Calculated properties

compound  symmetry  case  functional  remark  result  lab value
IrO2  P42/mnm  -  BEEF-vdW, with its ensemble's spread  -  formation energy -0.77 eV/atom  formation enthalpy -241.5 kJ/mol, or -0.8343 eV/atom (298 K)
BaMn2Sb2  I4/mmm  -  HSE06  -  volume 28.9 Å³/atom  -
andradite garnet Ca3Fe2Si3O12  -  -  HSE06  -  lattice constant a 12.069 Å  a = 12.048 Å (garnet, 298 K, X-ray diffraction)
scheelite-type BaWO4  I41/a  -  B3LYP  -  static dielectric constant 8.9  static permittivity 8.4 (powder, microwave permittivity measurement)
B1 MnO  -  geometry optimized at the r²SCAN+U level  G0W0@r2SCAN+U  -  theoretical band gap 3.10 eV  band gap 4.1 eV (powder, O K-edge x-ray emission and absorption)
Rb3Ti3O(PO4)3(P2O7)  Pca21  -  rev-vdW-DF2  -  formation energy -2.65 eV/atom  -
wurtzite-stannite Cu2MgSiS4  -  -  LAK  -  volume 19.3 Å³/atom  volume 18.83 Å³/atom (293 K, diffraction)
β-Nb3Br8  -  -  BLYP  it relaxed far from the starting structure; without LO-TO splitting  highest zone-center phonon frequency 278 cm-1  highest zone-centre phonon 310 cm⁻¹ (300 K, polarized Raman scattering)
Ni3S2  R32  -  vdW-DF2  -  volume 15.0 Å³/atom  volume 13.50 Å³/atom (diffraction)
rocksalt CsF  Fm-3m  r²SCAN-relaxed geometry  QSGW with the vertex  -  theoretical least direct gap 10.46 eV  -
galena (PbS)  Fm-3m  -  BEEF-vdW  -  theoretical band gap 0.71 eV  band gap 0.4 eV (galena)
FeGa3  P42/mnm  -  r2SCANh  -  theoretical band gap 1.06 eV  -
filled skutterudite LaFe4Sb12  -  -  PBE+D3  -  elastic constant C33 215 GPa; elastic constant C44 49.1 GPa; elastic constant C66 49.1 GPa  -
UN  Fm-3m  -  r2SCANh  -  formation energy -1.67 eV/atom  formation enthalpy -294.6 kJ/mol (298 K)
Ag2In2GeSe6  Cc  -  rev-vdW-DF2  -  volume 26.4 Å³/atom  volume 25.76 Å³/atom (diffraction)
K3B6O10Cl  R3m  -  HSE06  -  theoretical least direct gap 6.91 eV  -
hcp CrH  -  -  revTPSS  -  bulk modulus 266 GPa  bulk modulus 248 GPa (298 K, DAC XRD compression)
rocksalt RbI  Fm-3m  -  optB88-vdW  -  volume 48.9 Å³/atom  volume 49.47 Å³/atom (diffraction)
C14 TiCr2  P63/mmc  -  BLYP  -  lattice constant a 4.933 Å; lattice constant c 7.883 Å  a = 4.932 Å (hexagonal)
2H-WSe2  P63/mmc  -  B3LYP  it relaxed far from the starting structure; without LO-TO splitting  highest zone-center phonon frequency 302 cm-1  highest zone-centre phonon 310 cm⁻¹ (resonant Raman scattering)
alpha-SnSe  -  r2SCAN+rVV10 optimized structure  B3LYP  -  theoretical least direct gap 1.85 eV  smallest direct gap 1.05 eV (orthorhombic layered Pmcn, 300 K, polarised white-light reflection/transmission)
tetragonal BaTiO3  P4mm  -  r²SCAN  -  theoretical least direct gap 2.69 eV  smallest direct gap 3.13 eV (tetragonal, single crystal, 298 K, from k^2 extrapolation, optical absorption edge)
perovskite EuTiO3  Pm-3m  -  optB88-vdW  -  spin moment of Eu 6.62 μB  -
K2AgIn3Se6  C2/c  -  PBE0  -  formation energy -0.91 eV/atom  -